Simulation summary

Formula, Space group, Case, Method, Result, experiment
W3S5Se, Cm, -, r2SCAN+D3(BJ), a 12.66 angstrom; unit-cell parameter b 3.192 angstrom; cell length c 9.685 angstrom; theoretical density 7.918 g/cm³; mean nearest-neighbour distance 2.417 angstrom; conventional unit cell angle β 122.1 deg, -
PbCdSTe, R3m, "As at the Te position, 25% As", r²SCAN, a 4.191 angstrom; cell length c 20.90 angstrom; ⟨d⟩ from the doped site to its 6 NNs 2.985 angstrom; volume change per atom -2.445 %, -
CuTiGe, Cmcm, -, PBE, a 3.772 angstrom; unit-cell parameter b 9.161 angstrom; cell length c 5.148 angstrom; theoretical density 6.871 g/cm³; mean nearest-neighbour distance 2.520 angstrom; minimum distance between any two atoms 2.488 angstrom, -
ordered AlP0.5As0.5, R3m, "Sn at the Al position (next to 3 As and 1 P), 1 in 16", PBE, a 3.992 angstrom; cell length c 39.02 angstrom; ⟨d⟩ from the doped site to its 4 NNs 2.608 angstrom; volume change per atom 1.244 %, -
ordered In0.5Ga0.5AlO3, Cm, -, PBEsol, a 12.44 angstrom; unit-cell parameter b 3.086 angstrom; cell length c 5.843 angstrom; theoretical density 5.072 g/cm³; mean nearest-neighbour distance 1.828 angstrom; conventional unit cell angle β 102.6 deg, -
ordered Hf0.4Zr0.6N, C2/m, -, r²SCAN, a 10.74 angstrom; unit-cell parameter b 3.217 angstrom; cell length c 7.909 angstrom, -
Si2CN4, Aea2, -, PBEsol, a 5.502 angstrom; unit-cell parameter b 13.98 angstrom; cell length c 4.867 angstrom, "a = 5.44, b = 13.58, c = 4.81 Å (powder, diffraction, on the paper's own axes)"
Zr2AlN MAX phase, -, -, PBE, a 3.254 angstrom; cell length c 14.40 angstrom; theoretical density 5.618 g/cm³; mean nearest-neighbour distance 2.450 angstrom; minimum distance between any two atoms 2.271 angstrom, -